According to WC, KLiCdTe2 in I-4m2 has a mean atomic volume of 30.2 Å³/atom. At the r²SCAN+D4 level, tetragonal Al4GaN5 in I4/m, #87 (at 8 GPa) shows a mean atomic volume of 8.2 Å³/atom. According to PBE0, trigonal HgSe2Zn in P3m1, #156 has a mean atomic volume of 26.2 Å³/atom. At the DFT (r2SCAN) level, trigonal Au2CrO2 in P-3m1, #164 (-1% biaxial strain in the (0001) plane) shows a mean atomic volume of 12.9 Å³/atom. At the hybrid DFT (HSE06) level, Pt2AgB in Cmmm shows a mean atomic volume of 14.7 Å³/atom. At the DFT (r2SCAN) level, monoclinic Pb2SSe in C2/m, #12 (-1% biaxial strain in the (001) plane) shows a mean atomic volume of 27.7 Å³/atom. At the LAK level, Ti8CN in Fm-3m shows a mean atomic volume of 15.2 Å³/atom. According to DFT-LDA, rhombohedral Ge3O8Sn in R-3, #148 has a mean atomic volume of 9.0 Å³/atom. At the r²SCAN+rVV10 level, triclinic O3S3SbScZn2 in P1, #1 shows a mean atomic volume of 15.5 Å³/atom. In the lab, unstrained NaNbO3 (R-3) shows a volume of 12.83 Å³/atom (diffraction). At the DFT (r2SCAN) level, ilmenite-type NaNbO3 in R-3, #148 (-2% biaxial strain in the (0001) plane) shows a mean atomic volume of 12.5 Å³/atom. At the SCAN0 level, monoclinic AcAlLi2SSe3 in Cm, #8 shows a mean atomic volume of 22.9 Å³/atom. At the r²SCAN+rVV10 level, tetragonal CuInSn in P4/nmm, #129 shows a mean atomic volume of 21.2 Å³/atom. At the DFT (PBEsol) level, L12 AgCu3 shows a mean atomic volume of 12.7 Å³/atom. According to DFT (r2SCAN), trigonal C2Zr3 in P-3m1, #164 has a mean atomic volume of 15.7 Å³/atom. Measurements on CuSeO3 (P21/c) at ambient pressure find a volume of 13.36 Å³/atom (diffraction). According to DFT-LDA, CuSeO3 in P-1 (at 8 GPa) (remark: not the ground state) has a mean atomic volume of 10.4 Å³/atom. According to MACE-MPA-0 (machine-learned potential), hexagonal InNi6Sb in P-6m2, #187 has a mean atomic volume of 12.9 Å³/atom. According to hybrid DFT (HSE06), monoclinic S5Sn2 in C2/m, #12 has a mean atomic volume of 28.2 Å³/atom. At the BEEF-vdW level, hexagonal AuC2Hf4S in P-6m2, #187 shows a mean atomic volume of 15.8 Å³/atom. According to DFT (PBEsol), Ag2Al2S3O in Pc has a mean atomic volume of 18.6 Å³/atom. According to PET-OMAD-S+D3(BJ) (machine-learned potential), rhombohedral Ca2CuIO2 in R-3m, #166 has a mean atomic volume of 19.3 Å³/atom. According to DFT (r2SCAN), orthorhombic Ge2O8TiZr in Immm, #71 (at 5 GPa) has a mean atomic volume of 10.3 Å³/atom. At the PET-OMAD-S (machine-learned potential) level, monoclinic ScSrTe4Y in P2/m, #10 (+1.6% biaxial strain in the (001) plane) shows a mean atomic volume of 35.1 Å³/atom. At the rev-vdW-DF2 level, orthorhombic BGa3P3Sb in Amm2, #38 shows a mean atomic volume of 20.0 Å³/atom. At the DFT (r2SCAN) level, orthorhombic CdHg3Se2Te2 in Pmm2, #25 shows a mean atomic volume of 32.4 Å³/atom. According to SevenNet-0 (machine-learned potential), monoclinic HgSc2Se2Te2 in C2, #5 (-1.5% biaxial strain in the (001) plane) has a mean atomic volume of 33.6 Å³/atom. According to vdW-DF3-opt1, Ge3S5Te in P31m has a mean atomic volume of 20.9 Å³/atom. At the DFT (PBEsol) level, trigonal AlGa7N8 in P3m1, #156 shows a mean atomic volume of 11.3 Å³/atom. According to HSE03, rhombohedral CGe2Sn in R3m, #160 has a mean atomic volume of 19.3 Å³/atom. According to SevenNet-0 (machine-learned potential), monoclinic Cu2Na2Se4Zr in C2/m, #12 has a mean atomic volume of 21.4 Å³/atom. According to rev-vdW-DF2, rhombohedral Be2Cd3Se5 in R3m, #160 has a mean atomic volume of 24.1 Å³/atom. When MgWO4 (P2/c) is measured, the volume is 11.00 Å³/atom (diffraction). According to DFT-LDA, MgWO4 in I41/a has a mean atomic volume of 10.3 Å³/atom. At the PET-OMAD-S (machine-learned potential) level, orthorhombic AuBiCsRb in Ama2, #40 shows a mean atomic volume of 40.0 Å³/atom.